Calculated properties

Compound	Space group	Case	experimental value	Functional	Remark	Electron work function [eV]
Ru₃Sb (111) surface	Pm-3m	slab thickness = 9.0 Å	-	DFT (PBE)	-	4.45
AlInN₂ (010) surface	Pmn2₁	slab thickness = 5.9 Å	-	DFT-LDA	-	5.10
Nb₃ZrC₂N₂ (11-20) surface	P3m1	slab thickness = 6.1 Å	-	DFT (PBEsol)	-	3.89
Ga₄In₂Au₃ (10-10) surface	P-3m1	slab thickness = 7.7 Å	-	DFT (PBE)	-	4.18
MoWTe₄	-	Br_Te (next to 2 Mo and 1 W) in a sheet, 6.25% Br-doped	-	HSE06 hybrid DFT	-	3.50
NiRu	P4/mmm	(110) surface, 10.9 Å film	-	vdW-DF-cx	-	5.07
NiPdPtCo (110) surface	P4mm	slab thickness = 5.6 Å	-	DFT (PBE)	-	4.77
SnCuO₂	P4mm	nanosheet, 2-layer slab	-	PBE+D3(BJ)	doubtful	5.10
WC-type VN	P-6m2	(11-20) surface, 8.1 Å film	VN (Fm-3m): work function = 2.75 eV (thermionic emission)	DFT (PBEsol)	-	4.16
NiRuSi₂ (110) surface	P4/mmm	slab thickness = 6.2 Å	-	AM05	-	4.64
beta′-AgMg (110) surface	-	slab thickness = 13.9 Å	-	DFT (PBEsol)	-	4.13
ZrHf (11-20) surface	P-6m2	slab thickness = 12.9 Å	-	DFT-LDA	-	2.85
Ga₄Pt (110) surface	Ccce	slab thickness = 10.1 Å	-	DFT (PBEsol)	-	4.16
Fe3Co	-	(010) film, about 8 Å thick ({110} on the underlying cubic axes), with Mn for the outermost Co	-	DFT-LDA	-	4.75
ZrHfN₂ (11-20) surface	P-6m2	slab thickness = 6.3 Å	-	vdW-DF-C09	-	3.31
NiCo₂Si₆ (100) surface	I4/mmm	slab thickness = 5.6 Å	-	DFT (PBEsol)	-	4.95
NiCoSi₂ (100) surface	Pmn2₁	slab thickness = 6.3 Å	-	DFT (PBE)	-	4.72
SnHfSe₄	P2/m	nanosheet, 2-layer slab	-	PBE+D3(BJ)	-	5.83
PdTh (001) surface	Pnma	slab thickness = 14.5 Å	-	DFT (PBEsol)	-	3.16
EuGe2-type CaSi2	P-3m1	(11-20) surface, 3.9 Å film	-	DFT (PBEsol)	-	4.15
PtRuMn₂P₂ (100) surface	Pmn2₁	slab thickness = 5.4 Å	-	DFT (PBEsol)	-	4.71
Ni2TlS2	-	(101) film, about 7 Å thick	-	DFT (PBEsol)	-	4.85
Ni	Fm-3m	(111) surface, 22.3 Å film	work function = 5.35 eV (fcc, (111) face)	DFT (PBE)	-	5.04
NiCoGeSi (010) surface	Pmc2₁	slab thickness = 5.8 Å	-	vdW-DF2	-	4.18